First-principles data

aluminum arsenide (AlAs) by GFN1-xTB (tight binding) => cell volume per atom 21.7 Å³/atom; vs observed: volume 22.67 Å³/atom (diffraction)
rock-salt zirconium nitride, pressure: 16 GPa by PBEsol => cell volume per atom 11.2 Å³/atom; vs observed: ZrN (Fm-3m) at ambient pressure: volume 11.99 Å³/atom (diffraction)
rhodium metal (Rh), pressure: 5 GPa by MEAM (force field) => cell volume per atom 13.5 Å³/atom; vs observed: Rh (Fm-3m) at ambient pressure: volume 13.75 Å³/atom (diffraction)
3C-silicon carbide (F-43m), +1.2% strain applied along the [110] axis by GFN1-xTB (tight binding) => cell volume per atom 11.3 Å³/atom; vs observed: unstrained SiC (F-43m): volume 10.35 Å³/atom (diffraction)
ZrHfC2 (P-6m2) by MACE-MPA-0 (machine-learned potential) => cell volume per atom 14.7 Å³/atom
cubic magnesium stannide, pressure: 1.5 GPa by PET-OMAD-S (machine-learned potential) => cell volume per atom 24.7 Å³/atom; vs observed: Mg2Sn (Fm-3m) at ambient pressure: volume 25.73 Å³/atom (diffraction)
2H-tin disulfide, under biaxial strain of -0.5% in the (0001) plane by PET-MAD-S 1.6+D3(BJ) (machine-learned potential) => cell volume per atom 22.7 Å³/atom
cubic diamond (carbon), +1.6% strain applied along the [001] axis by GFN1-xTB (tight binding) => cell volume per atom 5.6 Å³/atom; vs observed: unstrained C (Fd-3m): volume 5.67 Å³/atom (323 K, diffraction)